Formula & Space group & System & experimental value & Method & Remark & Result \\
\hline
WTaS$_{3}$Se & - & freestanding sheet, uniaxial strain ε$_{yy}$ = -1%, y in-plane and ⊥ shortest lattice vector & - & PBE & doubtful & WF 5.62 eV \\
GaTlSeTe & P$\bar{6}$m2, #187 & uniaxially strained by -2.25% along [1$\bar{1}$00] & - & PBE+D3(BJ) & - & volume per atom 29.7 Å³ per atom \\
Sr3ZrTi2O9 & P4/mmm & - & - & rigid-ion Morse (force field) & - & elastic constant C$_{44}$ 99.68 GPa; Voigt-Reuss-Hill Poisson ratio ν$_{VRH}$ 0.254; polycrystalline longitudinal elastic wave velocity v$_{l}$ 7.785 km/s; transverse sound velocity v$_{t}$ of the polycrystalline aggregate 4.468 km/s; elastic-constant Debye temperature T$_{D}$ 629.4 K \\
AgBiNF & P3m1 & - & - & optB88-vdW & - & computed energy band gap 1.02 eV \\
TbLuTe$_{2}$ & R$\bar{3}$m, #166 & - & - & PET-OMat-S (machine-learned potential) & - & Voigt–Reuss–Hill shear modulus 22.17 GPa; Young's modulus (Voigt–Reuss–Hill average) 59.43 GPa; elastic constant C$_{11}$ 89.75 GPa; elastic constant C$_{12}$ 36.80 GPa; elastic constant C$_{13}$ 57.91 GPa; elastic constant C$_{33}$ 74.80 GPa \\
O3-NaCrO2 & R-3m & - & - & PBE & - & maximum local spin moment 2.718 μB \\
Co$_{9}$NbTaTi & P4mm, #99 & (001) in-plane biaxial strain of +2% & - & PET-OMat-S (machine-learned potential) & - & strain energy E$_{s}$ 7.283 meV atom⁻¹; average in-plane normal stress (+ tensile, − compressive) 4.694 GPa \\
NiTiSi$_{2}$ & Pmn2$_{1}$, #31 & (001) in-plane biaxial strain of -0.8% & - & CHGNet 0.3.0 (machine-learned potential) & doubtful: it relaxed to a cell whose proportions differ from the given one's by over 8% & volume per atom 13.2 Å³ per atom \\
Cd$_{4}$MgO$_{5}$ & Cm, #8 & uniaxially strained by -1% along [010] & - & HSE03 & - & computed energy band gap 1.27 eV \\
Pb$_{3}$AuLa$_{2}$Si$_{3}$ & Amm2, #38 & under 1 GPa & - & PBE & - & average DOS within approximately ±0.2 eV of the Fermi level 0.574 states/eV per atom \\
fcc copper & - & - & C44 75.4 GPa (fcc), Poisson's ratio 0.34 (polycrystal, 295 K), longitudinal speed of sound 4660 m/s (ultrasonic), transverse speed of sound 2325 m/s, or 2.325 km/s (298 K, annealed), Debye temperature 315 K (fcc, mean value) & PBE & - & elastic constant C$_{44}$ 78.80 GPa; Voigt-Reuss-Hill Poisson ratio ν$_{VRH}$ 0.338; polycrystalline longitudinal elastic wave velocity v$_{l}$ 4.852 km/s; transverse sound velocity v$_{t}$ of the polycrystalline aggregate 2.400 km/s; elastic-constant Debye temperature T$_{D}$ 350.4 K \\
VW2CN2 & Amm2 & - & - & PBE & - & average DOS within approximately ±0.2 eV of the Fermi level 0.343 states/eV per atom \\
Hf$_{2}$AlKO$_{6}$ & P4/mmm, #123 & - & - & HSE06 & - & computed energy band gap 1.28 eV \\
Ti$_{2}$CN & P4/mmm, #123 & uniaxial ε_[100] = +1.6%, ε$_{⊥}$ = 0 & - & PBEsol & - & lowest optical phonon frequency at Γ (imaginary shown as negative) 291.6 1/cm \\
Sn$_{3}$Si & P$\bar{4}$m2, #115 & uniaxially strained by -0.8% along [110] & - & r2SCAN & - & strain energy E$_{s}$ 0.307 meV atom⁻¹; uniaxial stress (tension positive) -0.418 GPa \\
sodium bismuth titanate & C2/m, #12 & (100) in-plane biaxial strain of +2% & - & PBE & - & volume per atom 16.1 Å³ per atom \\